Simulation summary

Q: What does r²SCAN+rVV10 give for 1T-CrTe2?
A: The volume is 26.0 Å³/atom.

Q: What does HSE06+D3 give for Hf3Si2 (P4/mbm)?
A: The lattice constant a is 6.924 Å and the lattice constant c is 3.613 Å.
Measurements on it find a = 6.988, c = 3.675 Å (X-ray diffraction).

Task: estimate the LAK result for B2 IrY (Pm-3m).
Answer: energy of formation -0.92 eV/atom
When IrY (Pm-3m) is measured, the formation enthalpy is -132 kJ/mol (powder, direct synthesis calorimetry at 1473 K).

Task: estimate the SCAN result for bcc Mo.
Answer: longitudinal speed of sound 6.62 km/s, transverse speed of sound 3.54 km/s and Debye temperature 470 K
In experiments on Mo (Im-3m), the longitudinal speed of sound is 6.37 km/s (bcc, at 2.25 MHz), the transverse speed of sound is 3.569 km/s (cubic, 0 K) and the Debye temperature is 450 K (calorimetric, low-temperature limit).

Task: estimate the HSEsol result for orthorhombic I (Cmce).
Answer: electronic permittivity 8.18

Task: estimate the optB86b-vdW result for NiPS3 (C2/m).
Answer: spin moment of Ni 1.09 μB
Experimentally, it has an ordered moment of 1.05 μB (monoclinic layered honeycomb, for Ni, quoted from earlier experiment).

Q: What does revPBE give for Na2Ti3O7 (P21/m)?
A: The highest phonon at Γ with LO-TO splitting is 895 cm⁻¹.

Task: estimate the r²SCAN+rVV10 result for Bi2Sr2O5 (Pnma).
Answer: energy of formation -2.18 eV/atom

Q: What does vdW-DF-cx give for CsCl-type MgLa?
A: The energy of formation is -0.08 eV/atom.
Experimentally, it has a formation enthalpy of -17.991 kJ/mol (298 K).

Task: estimate the HSE06 result for fangite (Tl3AsS4).
Answer: computed least direct gap 2.75 eV
When it is measured, the band gap is 1.8 eV.

Q: What does RPBE give for cubic GeTe?
A: The volume is 28.0 Å³/atom.
As measured, it has a volume of 26.81 Å³/atom (diffraction).

Q: What does GGA-PBE give for cohenite (Fe3C)?
A: The energy of formation is 0.05 eV/atom.
In experiments on it, the formation enthalpy is 5.98 kcal/mol (orthorhombic, 298 K).

Task: estimate the DD-r²SCANH with spin-orbit coupling result for Bi2Cs3I6Cl3 (P-3m1) (on the r2SCAN+rVV10 structure).
Answer: computed least direct gap 2.72 eV
In the lab, it shows an optical gap of 2.07 eV.

Task: estimate the r²SCAN result for Eu3S4 (I-43d).
Answer: computed band gap 0.00 eV
In experiments on Eu3S4 (I-43d), the optical gap is 1.7 eV (Th3P4 type, optical absorption edge).

Task: estimate the r²SCAN result for Rb3Ta2AsS11 (Cc).
Answer: computed least direct gap 2.23 eV
Measurements on it find an optical gap of 2.21 eV (powder, electronic absorption spectroscopy).

Q: What does vdW-DF2 give for antifluorite Na2Se (Fm-3m)?
A: The lattice constant a is 6.887 Å.
In experiments on it, a = 6.823 Å (antifluorite).